Computed values

When InCu$_2$BS$_4$ (I-4, tetragonal) is calculated with r2SCAN, the vibrational free energy at 50 K is 48 meV/atom, the vibrational free energy at 100 K is 45 meV/atom, the vibrational free energy at 200 K is 30 meV/atom, the vibrational free energy at 298 K is 6 meV/atom, the vibrational free energy at 600 K is -107 meV/atom and the vibrational free energy at 1000 K is -314 meV/atom. In experiments on Rh (Fm-3m), the Debye temperature is 478 K (from the low-temperature heat capacity, on a sample of 99.98% purity). When Rh (Fm-3m, cubic) is calculated with r2SCAN, the maximum phonon frequency is 242 cm-1, the first moment of the normalized phonon density of states is 172 cm-1, the Debye temperature from the first moment of the phonon density of states is 330 K, the largest phonon DOS gap is 0 cm-1, the E$_{ZPE}$ is 32.0 meV/atom and the gravimetric heat capacity at constant volume (298 K) is 0.228 J/g·K. When hole transport in beta′-As$_2$Te$_3$ (P2$_1$/m, monoclinic) is calculated with HSE06, the maximum power factor per unit relaxation time (PF/τ) at 300 K is 17 ×10¹⁰ W/(m K² s), the maximum power factor per unit relaxation time (PF/τ) at 600 K is 49 ×10¹⁰ W/(m K² s) and the maximum power factor per unit relaxation time (PF/τ) at 900 K is 84 ×10¹⁰ W/(m K² s). We ran r2SCAN + spin-orbit coupling on Mg$_2$CaAs$_2$ (P-3m1, trigonal) and found that its Seebeck coefficient α at 900 K without doping is -296 μV K⁻¹. We ran r2SCAN on Ga$_4$SrO$_7$ (Pmn2$_1$, orthorhombic) (at 300 K) and found that its phonon thermal conductivity in the a direction inside one 100 nm grain is 1.1 W/mK, its intragranular κ$_{lat}$ along the b axis (grain size 100 nm) is 1.1 W/mK and its κ$_L$ ∥ c (within one 100 nm grain) is 1.2 W/mK. We ran HSE06 + spin-orbit coupling on hole transport in Al$_2$SiO$_5$ (Pnnm, orthorhombic) and found that its thermopower at 600 K for a doping level of 1e+18 cm⁻³ is 776 μV K⁻¹, its thermopower at 600 K for a doping level of 1e+19 cm⁻³ is 577 μV K⁻¹, its thermopower at 600 K for a doping level of 1e+20 cm⁻³ is 380 μV K⁻¹ and its thermopower at 600 K for a doping level of 1e+21 cm⁻³ is 191 μV K⁻¹. We ran r2SCAN+rVV10 and r2SCAN on W$_2$HfO$_8$ (P-3m1, trigonal) and found that its strongest IR peak position is 788 cm-1, its IR intensity of the most intense mode is 8266 km/mol, its summed IR intensity ΣI_IR is 12048 km/mol and its maximum polar LO phonon wavenumber is 1024 cm-1. When Pd$_9$Mn$_7$ (I4/mmm, tetragonal) is calculated with r2SCAN, the average linear thermal expansion coefficient at 100 K is 8.9 10⁻⁶/K, the average linear thermal expansion coefficient at 200 K is 12.0 10⁻⁶/K, the average linear thermal expansion coefficient at 300 K is 12.8 10⁻⁶/K, the average linear thermal expansion coefficient at 400 K is 13.1 10⁻⁶/K, the average linear thermal expansion coefficient at 500 K is 13.2 10⁻⁶/K and the average linear thermal expansion coefficient at 700 K is 13.4 10⁻⁶/K. When the Sr 3d core level of SrO$_2$ (Pnma, orthorhombic) (reference: strontium, in space group 225) is calculated with r2SCAN, the binding energy relative to the valence band maximum is 132.17 eV, the core-level ΔE$_b$ is -2.03 eV, the initial-state core-level shift is -3.99 eV and the BE shift due to core-hole screening is 1.97 eV. We ran r2SCAN on tetragonal PtS (at 600 K) and found that its median mean free path of heat-carrying phonons is 79 nm, its thermal-conductivity-weighted median phonon group velocity is 2.5 km/s and its median phonon lifetime (heat-carrying modes) is 30 ps. We ran r2SCAN on HfMgN$_2$ (Pnma, orthorhombic) (at 600 K) and found that its median v$_g$ of heat-carrying phonons along the direction of lowest κ is 2.4 km/s and its τ$_{median}$ of heat carriers along the axis of smallest κ is 35 ps. When GaCuLaSrO$_5$ (Cm, monoclinic) is calculated with r2SCAN, the E$_f$ is -2.50 eV atom⁻¹. We ran r2SCAN on LiSiBO$_4$ (I-4, tetragonal) and found that its shortest B–O bond length is 1.47 Å, its shortest Si–O bond length is 1.63 Å and its shortest Li–O bond length is 2.02 Å. When SnMnGeO$_6$ (P4$_2$nm, tetragonal) is calculated with r2SCAN+U and HSE06, the elastic stiffness C11 is 299 GPa, the elastic stiffness C12 is 199 GPa, the elastic stiffness C13 is 154 GPa, the elastic stiffness C33 is 502 GPa, the elastic stiffness C44 is 129 GPa and the elastic stiffness C66 is 229 GPa. When hole transport in SnAgF$_5$ (C2/c, monoclinic) is calculated with r2SCAN + spin-orbit coupling (remark: The holes are so heavy that they may hop rather than move in bands, which the calculation assumes), the thermopower at 600 K for a doping level of 1e+18 cm⁻³ is 862 μV K⁻¹, the thermopower at 600 K for a doping level of 1e+19 cm⁻³ is 663 μV K⁻¹, the thermopower at 600 K for a doping level of 1e+20 cm⁻³ is 465 μV K⁻¹ and the thermopower at 600 K for a doping level of 1e+21 cm⁻³ is 266 μV K⁻¹. When Ba$_2$GeSi$_3$O$_{10}$ (P2$_1$, monoclinic) is calculated with r2SCAN (remark: signs depend on the cell's orientation), the piezoelectric constant e$_{34}$ is -0.01 C/m² and the piezoelectric constant e$_{36}$ is 0.00 C/m².